DFT results

With r2SCAN, we obtain for calcium hafnium zirconium nitride (Ca₂HfZrN₄) (P2/m) a volume of 13.1 A^3/atom.
With r2SCAN, we obtain for barium ruthenium antimonide (BaRu₄Sb₁₂) (Im-3) a volume of 24.3 A^3/atom.
Calculations on KZrO2 (R-3m) with r2SCAN yield a volume of 14.1 A^3/atom.
With r2SCAN, we obtain for LiCuMgSiS₄ (P2₁) a volume of 19.3 A^3/atom.
With r2SCAN, we obtain for Y3ThGe3 (R3c) a volume of 25.4 A^3/atom.
With r2SCAN, we obtain for intermetallic YPt₂Ga (P6₃/mmc) a volume of 18.6 A^3/atom.
Calculations on magnesium hafnium nitride (MgHf₄N₅) (I4/m) with r2SCAN yield a volume of 11.3 A^3/atom.
With r2SCAN, we obtain for AgInGeSe₂S₂ (C2) a volume of 26.4 A^3/atom.
Calculations on Ag₂₄TcSb₇O₃₁F (P1) with r2SCAN yield a volume of 13.9 A^3/atom.
With r²SCAN+rVV10, we obtain for KLaS2 (R-3m) a volume of 28.6 A^3/atom. In experiments on it, the volume is 28.79 Å³/atom (300 K, diffraction).
Calculations on potassium gallium arsenide (KGaAs₄) (Pnma) with r2SCAN yield a volume of 25.8 A^3/atom.
Calculations on MgNiCu (Imma) with r2SCAN yield a volume of 13.4 A^3/atom.
Calculations on intermetallic BaRh₈Ga₆Bi₂ (Immm) with r2SCAN yield a volume of 17.9 A^3/atom.
Calculations on BaMgTe2 (R-3m) with r²SCAN+rVV10 yield a volume of 33.9 A^3/atom.
Calculations on Ga₄SiS₈ (F-43m) with r²SCAN+rVV10 yield a volume of 18.9 A^3/atom.
With r²SCANh, we obtain for Hf₁₂PN₁₅ (R3) a volume of 11.3 A^3/atom.